formula & space group & method & heat of formation [eV per atom] & lab value \\
\hline
Bi$_{2}$WO$_{6}$ & Pca2$_{1}$, #29 & r2SCAN+D4 & -1.89 & formation enthalpy -1441 kJ/mol, or -1.659 eV/atom (oxide-melt solution calorimetry) \\
Sn$_{2}$P$_{2}$Se$_{6}$ & P2$_{1}$/c, #14 & HSE & -0.28 & - \\
NaCl-type TbN & - & GGA-PBEsol & -1.78 & formation enthalpy -350 kJ/mol (powder, 298 K, oxide melt solution calorimetry) \\
CsCl-type ScAg & - & PET-MAD (a learned potential that was trained on r2SCAN), at its own relaxed structure and not DFT's & -0.27 & formation enthalpy -0.272 eV/atom \\
hexagonal perovskite Ba$_{5}$Ta$_{4}$O$_{15}$ & - & r2SCANh & -3.33 & - \\
YSAG (Y$_{3}$Sc$_{2}$Al$_{3}$O$_{12}$) & - & r²SCAN & -3.70 & - \\
cotunnite (PbCl$_{2}$) & - & rVV10 & -1.39 & formation enthalpy -359.4 kJ/mol (C23, 298.15 K) \\
MnWO4 & P2/c & HSEsol & -2.23 & formation enthalpy -1305.4 kJ/mol (298 K) \\
KCN & Pmmn & BLYP & -0.41 & KCN (Fm-3m): formation enthalpy -28.1 kcal/mol (298 K) \\
Nb2CAs MAX phase & P63/mmc & vdW-DF-cx & -0.75 & - \\
alpha-KHF2 & I4/mcm & PBE+D3 & -2.34 & formation enthalpy -219.43 kcal/mol \\
In(OH)3 & R-3 & SCAN & -1.38 & In(OH)3 (Im-3): formation enthalpy -895 kJ/mol (298 K) \\
full-Heusler Ru$_{2}$MnSi & - & optB88-vdW & -0.39 & - \\
hexagonal Laves phase HfAl$_{2}$ & - & HSE06, corrected for spin-orbit coupling & -0.50 & - \\
anosovite-type Ta$_{3}$N$_{5}$ & - & OFR2 & -1.20 & formation enthalpy -849.8 kJ/mol (powder, high-temperature oxide melt drop solution calorimetry) \\
AlB2-type ZrB$_{2}$ & - & BEEF-vdW, with its ensemble's spread & -1.02 & formation enthalpy -322.59 kJ/mol, or -1.1145 eV/atom (298 K) \\